MnCl<sub>3</sub> (manganese trichloride) (R-3, No. 148) | rev-vdW-DF2 | average volume per atom: 22.5 Å3/atom
CBr<sub>2</sub>Se<sub>4</sub> (Pna2<sub>1</sub>, No. 33) | rVV10 | average volume per atom: 27.0 Å3/atom [measured: volume = 26.82 Å³/atom (diffraction)]
Ag<sub>2</sub>Lu (P6/mmm, No. 191) | HSE | average volume per atom: 21.5 Å3/atom
C<sub>5</sub>H<sub>10</sub>N<sub>10</sub>O<sub>2</sub> (P-1, No. 2), under 0.5 GPa pressure | HSE06+D3 | average volume per atom: 10.0 Å3/atom [measured: C5H10N10O2 (P-1) at ambient pressure: volume = 10.41 Å³/atom (100 K, diffraction)]